First-principles data

DFT-r2SCAN predicts that InFeZnO4 (R3m, no. 160) has a maximum magnetic moment on an individual atom of 3.67 μB, a magnetic polarization J of 0.00 T and a ferromagnetic stabilization energy relative to the lowest competing magnetic order of -281 meV per magnetic atom.
DFT-r2SCAN predicts that Heusler InFeCo2 (Fm-3m, no. 225) has a maximum magnetic moment on an individual atom of 3.06 μB, a magnetic polarization J of 1.22 T, an absolute spin polarisation at the Fermi level of 44 % and a ferromagnetic stabilization energy relative to the lowest competing magnetic order of 108 meV per magnetic atom.
DFT-r2SCAN gives Os2YLu3 (P4/mmm, no. 123) (remark: the magnetic order is undecided) a maximum magnetic moment on an individual atom of 0.10 μB, a magnetic polarization J of 0.02 T, an absolute spin polarisation at the Fermi level of 3 % and a ferromagnetic stabilization energy relative to the lowest competing magnetic order of 2 meV per magnetic atom.
DFT-r2SCAN gives Ni2Po2Cl (P3m1, no. 156) (remark: the magnetic order is undecided) a maximum magnetic moment on an individual atom of 1.54 μB, a magnetic polarization J of 0.07 T, an absolute spin polarisation at the Fermi level of 43 % and a ferromagnetic stabilization energy relative to the lowest competing magnetic order of 3 meV per magnetic atom.
r²SCAN+rVV10 gives MnKSb (P4/nmm, no. 129) a maximum magnetic moment on an individual atom of 4.25 μB, a magnetic polarization J of 0.00 T and a ferromagnetic stabilization energy relative to the lowest competing magnetic order of -285 meV per magnetic atom. As measured, MnKSb (P4/nmm) has an ordered moment of 4 μB (for Mn, 11 K, neutron powder diffraction).
DFT-r2SCAN predicts that O3-type sodium chromium disulfide (R-3m, no. 166) (remark: the magnetic order is undecided) has a maximum magnetic moment on an individual atom of 2.82 μB, a magnetic polarization J of 0.49 T and a ferromagnetic stabilization energy relative to the lowest competing magnetic order of 0.0 meV per magnetic atom. When NaCrS2 (R-3m) is measured, the ordered moment is 2.48 μB (for Cr, powder neutron diffraction).
DFT-r2SCAN predicts that vanadium dihydride (I4/mmm, no. 139) has a maximum magnetic moment on an individual atom of 1.31 μB, a magnetic polarization J of 0.00 T, an absolute spin polarisation at the Fermi level of 0.0 % and a ferromagnetic stabilization energy relative to the lowest competing magnetic order of -139 meV per magnetic atom.
r²SCAN+U gives FeCuLa2O6 (Fm-3m, no. 225) a maximum magnetic moment on an individual atom of 3.69 μB, a magnetic polarization J of 0.30 T and a ferromagnetic stabilization energy relative to the lowest competing magnetic order of 153 meV per magnetic atom.
DFT-r2SCAN predicts that L21 CoFe2Si has a maximum magnetic moment on an individual atom of 2.35 μB, a magnetic polarization J of 1.70 T, an absolute spin polarisation at the Fermi level of 51 % and a ferromagnetic stabilization energy relative to the lowest competing magnetic order of 118 meV per magnetic atom. In the lab, it shows a saturation moment per atom of 1.3 μB (polycrystal, 1.8 K, SQUID saturation magnetization).
r²SCAN+U gives LiCoF4 (Cmmm) a maximum magnetic moment on an individual atom of 3.10 μB, a magnetic polarization J of 0.00 T and a ferromagnetic stabilization energy relative to the lowest competing magnetic order of -3 meV per magnetic atom. Experimentally, LiCoF4 (P21/c) has an ordered moment of 3.62 μB (for Co, 2 K, neutron powder diffraction).
r²SCAN+rVV10 predicts that Ni2Cs3P2 (C2/m, no. 12) has a maximum magnetic moment on an individual atom of 0.27 μB, a magnetic polarization J of 0.00 T, an absolute spin polarisation at the Fermi level of 0.0 % and a ferromagnetic stabilization energy relative to the lowest competing magnetic order of -7.1 meV per magnetic atom.
DFT-r2SCAN gives RhCoFe2 (Fm-3m, no. 225) a maximum magnetic moment on an individual atom of 3.28 μB, a magnetic polarization J of 2.15 T, an absolute spin polarisation at the Fermi level of 58 % and a ferromagnetic stabilization energy relative to the lowest competing magnetic order of 189 meV per magnetic atom.
r²SCAN+rVV10 predicts that Co2La2I (P63/mmc, no. 194) (remark: the magnetic order is undecided) has a maximum magnetic moment on an individual atom of 1.70 μB, a magnetic polarization J of 0.22 T, an absolute spin polarisation at the Fermi level of 42 % and a ferromagnetic stabilization energy relative to the lowest competing magnetic order of 0.0 meV per magnetic atom.
DFT-r2SCAN gives RuTh (Pm-3m, no. 221) a maximum magnetic moment on an individual atom of 0.44 μB, a magnetic polarization J of 0.00 T, an absolute spin polarisation at the Fermi level of 0.0 % and a ferromagnetic stabilization energy relative to the lowest competing magnetic order of -12.3 meV per magnetic atom.
DFT-r2SCAN predicts that MnWP (Pnma, no. 62) has a maximum magnetic moment on an individual atom of 2.10 μB, a magnetic polarization J of 0.00 T, an absolute spin polarisation at the Fermi level of 0.0 % and a ferromagnetic stabilization energy relative to the lowest competing magnetic order of -74 meV per magnetic atom.
r²SCAN+U gives delafossite silver chromite a maximum magnetic moment on an individual atom of 2.47 μB, a magnetic polarization J of 0.00 T and a ferromagnetic stabilization energy relative to the lowest competing magnetic order of -4 meV per magnetic atom.